{"formula": "perovskite bismuth indate", "sg": "Pna2_1", "case": "+1.5% biaxial strain in (010), no Poisson relaxation", "xc": "PBEsol", "remark": "without LO-TO splitting", "maximum zone-center phonon frequency (no LO-TO splitting) [cm-1]": 551}
{"formula": "Co-Pt compound CoPt8", "sg": "I4/mmm", "case": "10 GPa", "xc": "PBEsol", "remark": "without LO-TO splitting", "maximum zone-center phonon frequency (no LO-TO splitting) [cm-1]": 203}
{"formula": "Mg4BiAsN6", "sg": "Cm", "xc": "r²SCAN", "remark": "without LO-TO splitting", "maximum zone-center phonon frequency (no LO-TO splitting) [cm-1]": 777}
{"formula": "CH2ClF", "sg": "P21", "case": "at 2 GPa", "xc": "r2SCAN+D3(BJ)", "remark": "without LO-TO splitting", "maximum zone-center phonon frequency (no LO-TO splitting) [cm-1]": 3226}
{"formula": "Mn-Ni compound MnNi5", "sg": "P4/mmm", "xc": "r²SCAN", "remark": "not the ground state; without LO-TO splitting", "maximum zone-center phonon frequency (no LO-TO splitting) [cm-1]": 291}
{"formula": "Cu2ZnSiSe2Te2", "sg": "Fmm2", "case": "[001] axis strained uniaxially by -2%", "xc": "r²SCAN", "remark": "without LO-TO splitting", "maximum zone-center phonon frequency (no LO-TO splitting) [cm-1]": 371}
{"formula": "Nb-W-Mo compound Nb2W3Mo4", "sg": "P-3m1", "case": "biaxial ε_∥ = -1%, (0001) plane", "xc": "r²SCAN", "remark": "without LO-TO splitting", "maximum zone-center phonon frequency (no LO-TO splitting) [cm-1]": 261}
{"formula": "La2NiGa", "sg": "P4/mmm", "xc": "MACE-MPA-0 (machine-learned potential)", "remark": "without LO-TO splitting", "maximum zone-center phonon frequency (no LO-TO splitting) [cm-1]": 107}
{"formula": "Ti-Ag-Ga compound TiAgGa", "sg": "P4/nmm", "xc": "PBEsol", "remark": "without LO-TO splitting", "maximum zone-center phonon frequency (no LO-TO splitting) [cm-1]": 244}
{"formula": "Zr-Sc-Ru-Pd compound Zr3Sc3Ru2Pd4", "sg": "I4/mmm", "case": "biaxial ε_∥ = -0.8%, (110) plane", "xc": "SevenNet-l3i5 (machine-learned potential)", "remark": "without LO-TO splitting", "maximum zone-center phonon frequency (no LO-TO splitting) [cm-1]": 234}
{"formula": "zirconium tin oxide (ZrSnO4)", "sg": "I-4m2", "case": "biaxial ε_∥ = +0.8%, (001) plane", "xc": "rigid-ion Morse (force field)", "remark": "without LO-TO splitting", "maximum zone-center phonon frequency (no LO-TO splitting) [cm-1]": 856}
{"formula": "HfTiO4", "sg": "I41md", "xc": "r2SCAN+D3(BJ)-ATM", "remark": "without LO-TO splitting", "maximum zone-center phonon frequency (no LO-TO splitting) [cm-1]": 819}
{"formula": "4H-SiC", "sg": "P63mc", "case": "-1% biaxial strain in the (10-10) plane", "xc": "r²SCAN", "remark": "without LO-TO splitting", "maximum zone-center phonon frequency (no LO-TO splitting) [cm-1]": 950, "observed": "unstrained SiC (3C (zinc blende), F-43m): highest zone-centre phonon = 797.5 cm⁻¹ (292 K, FTIR reflectance)"}
{"formula": "InAl2BP4", "sg": "R3m", "xc": "r²SCAN", "remark": "without LO-TO splitting", "maximum zone-center phonon frequency (no LO-TO splitting) [cm-1]": 726}
{"formula": "sodium hafnium nitride (NaHf2N3)", "sg": "P-3m1", "xc": "PBEsol", "remark": "without LO-TO splitting", "maximum zone-center phonon frequency (no LO-TO splitting) [cm-1]": 640}
{"formula": "MoGeAs", "sg": "P4/nmm", "xc": "PBEsol", "remark": "without LO-TO splitting", "maximum zone-center phonon frequency (no LO-TO splitting) [cm-1]": 289}
{"formula": "Cd-Pd-Au compound CdPdAu6", "sg": "I4/mmm", "case": "2 GPa", "xc": "HSE06", "remark": "without LO-TO splitting", "maximum zone-center phonon frequency (no LO-TO splitting) [cm-1]": 158}
{"formula": "Zn3In2O6", "sg": "R3m", "case": "+1.5% biaxial strain in the (0001) plane", "xc": "PBEsol", "remark": "without LO-TO splitting", "maximum zone-center phonon frequency (no LO-TO splitting) [cm-1]": 654}
{"formula": "La-Ir-Sn compound LaIrSn3", "sg": "I4mm", "xc": "N12", "remark": "without LO-TO splitting", "maximum zone-center phonon frequency (no LO-TO splitting) [cm-1]": 224}
{"formula": "A15 Cr3Pt", "case": "6 GPa", "xc": "PBEsol", "remark": "without LO-TO splitting", "maximum zone-center phonon frequency (no LO-TO splitting) [cm-1]": 267}
{"formula": "NiAs-type BaO", "sg": "P63/mmc", "case": "+2% biaxial strain in the (10-10) plane, other dimensions held", "xc": "vdW-DF2", "remark": "without LO-TO splitting", "maximum zone-center phonon frequency (no LO-TO splitting) [cm-1]": 388, "observed": "unstrained BaO (Fm-3m): highest zone-centre phonon = 146 cm⁻¹ (infrared TO mode)"}
{"formula": "Ag-Sn compound Ag5Sn", "sg": "P-62m", "case": "biaxial ε_∥ = +1%, (0001) plane", "xc": "PET-OMat-S (machine-learned potential)", "remark": "without LO-TO splitting", "maximum zone-center phonon frequency (no LO-TO splitting) [cm-1]": 150}
{"formula": "B3PAsSb", "sg": "Cm", "xc": "PET-OMAD-S (machine-learned potential)", "remark": "without LO-TO splitting", "maximum zone-center phonon frequency (no LO-TO splitting) [cm-1]": 757}
{"formula": "Mg-Zr-Zn compound Mg2Zr2Zn", "sg": "I4/mmm", "xc": "r²SCAN", "remark": "without LO-TO splitting", "maximum zone-center phonon frequency (no LO-TO splitting) [cm-1]": 265}
{"formula": "indium gallium aluminum nitride (InGaAl2N4)", "sg": "C2/m", "case": "8 GPa", "xc": "HSE06", "remark": "without LO-TO splitting", "maximum zone-center phonon frequency (no LO-TO splitting) [cm-1]": 746}
{"formula": "SrPd2In5", "sg": "Immm", "xc": "MACE-MPA-0 (machine-learned potential)", "remark": "without LO-TO splitting", "maximum zone-center phonon frequency (no LO-TO splitting) [cm-1]": 186}
{"formula": "CsRb3TeHI", "sg": "Imm2", "case": "+4.5% shear strain between [100] and [010]", "xc": "r²SCAN", "remark": "without LO-TO splitting", "maximum zone-center phonon frequency (no LO-TO splitting) [cm-1]": 711}
{"formula": "BaPtZn", "sg": "P-6m2", "xc": "PBEsol", "remark": "without LO-TO splitting", "maximum zone-center phonon frequency (no LO-TO splitting) [cm-1]": 184}
{"formula": "Li3H3I2ClBr3", "sg": "Cm", "xc": "r²SCAN", "remark": "without LO-TO splitting", "maximum zone-center phonon frequency (no LO-TO splitting) [cm-1]": 2746}
{"formula": "gold cadmium gallium telluride (AuCdGaTe3)", "sg": "Cm", "xc": "MACE-MPA-0 (machine-learned potential)", "remark": "without LO-TO splitting", "maximum zone-center phonon frequency (no LO-TO splitting) [cm-1]": 185}
{"formula": "Co-Cu-Al compound Co2CuAl", "sg": "I4/mmm", "xc": "r²SCAN", "remark": "without LO-TO splitting", "maximum zone-center phonon frequency (no LO-TO splitting) [cm-1]": 355}
{"formula": "Zr4Pt2CN", "sg": "P-3m1", "xc": "PBEsol", "remark": "without LO-TO splitting", "maximum zone-center phonon frequency (no LO-TO splitting) [cm-1]": 520}